| compound | symmetry | case | functional | remark | ω_max(Γ) [cm⁻¹] | observed |
|---|---|---|---|---|---|---|
| tetragonal CsLiI2 | P4/nmm, tetragonal | - | r2SCAN+D4 | without LO-TO splitting | 325 | - |
| NbO | Pm-3m | - | r2SCAN | without LO-TO splitting | 494 | - |
| orthorhombic Ti2Cr | Cmcm, orthorhombic | - | PBEsol | without LO-TO splitting | 272 | - |
| L10 manganese aluminum | - | ε_[100] = -0.5%, uniaxial | r2SCAN | without LO-TO splitting | 326 | - |
| monoclinic ClI | P2_1/c, monoclinic | - | HSE06+D3 | without LO-TO splitting | 355 | - |
| tetragonal W4PdSi5 | P4/mmm, tetragonal | - | PET-MAD-S 1.6 (machine-learned potential) | without LO-TO splitting | 308 | - |
| cubic Rh3In | Pm-3m, cubic | - | PET-OMat-S (machine-learned potential) | without LO-TO splitting | 207 | - |
| tetragonal TiTa2Mn3 | P4/mmm, tetragonal | - | r2SCAN | without LO-TO splitting | 311 | - |
| Cd2Ta2O7 | Fd-3m | - | PBEsol | without LO-TO splitting | 908 | - |
| trigonal In2NSb | P3m1, trigonal | at the lattice parameters of In2NAs | PBEsol | without LO-TO splitting | 530 | - |
| tetragonal Tl2CdZnF6 | P4/mmm, tetragonal | (001) plane strained biaxially by -1.2% | PBEsol | without LO-TO splitting | 519 | - |
| tetragonal Ba2ZrTiN4 | P4mm, tetragonal | under biaxial strain of +2.4% in the (001) plane, other dimensions fixed | r2SCAN | without LO-TO splitting | 775 | - |
| trigonal ZnSbP | P3m1, trigonal | - | r2SCAN+rVV10 | without LO-TO splitting | 213 | - |
| orthorhombic CoSn4 | Ccce, orthorhombic | - | r2SCAN | without LO-TO splitting | 196 | - |
| tetragonal RbKCaH4 | I4mm, tetragonal | - | PBEsol | without LO-TO splitting | 1217 | - |
| hexagonal Sc3In | - | - | r2SCAN | without LO-TO splitting | 247 | - |
| tetragonal In3P2Sb | I-4m2, tetragonal | - | r2SCAN | without LO-TO splitting | 306 | In3P2Sb (alloy, F-43m): highest zone-centre phonon = 295 cm⁻¹ (film, room-temperature Raman scattering) |
| triclinic SiGeN2O | P1, triclinic | - | HSE06 | without LO-TO splitting | 976 | - |
| rhombohedral Ra2AsI | R-3m, rhombohedral | -3% uniaxial deformation along [11-20], cell otherwise fixed | PBEsol | without LO-TO splitting | 135 | - |
| tetragonal ZrWCoSi2 | I-4m2, tetragonal | - | BEEF-vdW | without LO-TO splitting | 507 | - |
| tetragonal Tl3H2F | I4/mmm, tetragonal | - | r2SCAN | doubtful; without LO-TO splitting | 830 | - |
| tetragonal Au2In | I4/mcm, tetragonal | - | PBEsol | without LO-TO splitting | 174 | - |
| monoclinic BeZn3Se4 | Pm, monoclinic | (010) plane strained biaxially by +0.8% | PBEsol | without LO-TO splitting | 468 | - |
| tetragonal LaAuSi | I-4m2, tetragonal | - | PBEsol | without LO-TO splitting | 370 | - |